Calculated properties

[DFT-PBEsol] RuCuZn4 intermetallic (P6/mmm): D(E) averaged from about 0.2 eV below to about 0.2 eV above EF = 0.428 states/eV per atom
[DFT-PBE] InAlPBi (R3m) (remark: doubtful): D(E) averaged from about 0.2 eV below to about 0.2 eV above EF = 0.028 states/eV per atom
[RPBE] KAg2BN2 (I4/mmm) (remark: doubtful): D(E) averaged from about 0.2 eV below to about 0.2 eV above EF = 0.077 states/eV per atom
[DFT-PBEsol] Pd2AgRu intermetallic (Fm-3m): D(E) averaged from about 0.2 eV below to about 0.2 eV above EF = 1.050 states/eV per atom, average electron speed at the Fermi level = 2.250 10⁵ m/s, electron spin polarization in an energy window around EF = -35.24 %, highest spin magnetic moment among all atomic sites = 1.821 μ_B
[LAK] Mn2AlBi intermetallic (Pmn21): D(E) averaged from about 0.2 eV below to about 0.2 eV above EF = 0.527 states/eV per atom, electron spin polarization in an energy window around EF = -45.00 %, highest spin magnetic moment among all atomic sites = 3.734 μ_B
[DFT-PBEsol] Heusler TiCo2Sn (Fm-3m), pressure: 4.5 GPa (remark: doubtful): D(E) averaged from about 0.2 eV below to about 0.2 eV above EF = 0.379 states/eV per atom
[DFT-r2SCAN] MnFePt6 intermetallic (Fm-3m) (remark: not the ground state): D(E) averaged from about 0.2 eV below to about 0.2 eV above EF = 0.682 states/eV per atom, highest spin magnetic moment among all atomic sites = 4.009 μ_B
[LAK] Ta2Cr2TiC5 (tantalum chromium titanium carbide) (I4/mmm): D(E) averaged from about 0.2 eV below to about 0.2 eV above EF = 0.349 states/eV per atom, electron spin polarization in an energy window around EF = 59.04 %, highest spin magnetic moment among all atomic sites = 2.530 μ_B
[LAK] TaTi2VSi4 (tantalum titanium vanadium silicide) (Pmm2) (remark: doubtful: the k-mesh, or the interpolation on it, may be too coarse): D(E) averaged from about 0.2 eV below to about 0.2 eV above EF = 0.492 states/eV per atom
[SCAN] PdVSi2 (Pmc21): D(E) averaged from about 0.2 eV below to about 0.2 eV above EF = 0.596 states/eV per atom
[DFT-PBEsol] Sr2ZrNbO6 (strontium zirconium niobium oxide) (P4/mmm): D(E) averaged from about 0.2 eV below to about 0.2 eV above EF = 0.198 states/eV per atom
[WC] BaCoSO (Cmcm), -1% biaxial strain in the (100) plane: D(E) averaged from about 0.2 eV below to about 0.2 eV above EF = 0.556 states/eV per atom, electron spin polarization in an energy window around EF = -79.46 %, highest spin magnetic moment among all atomic sites = 2.372 μ_B [experiment: BaCoSO (Cmcm): ordered moment = 2.75 μB (for Co, at 3.5 K, by neutron diffraction, on a powder)]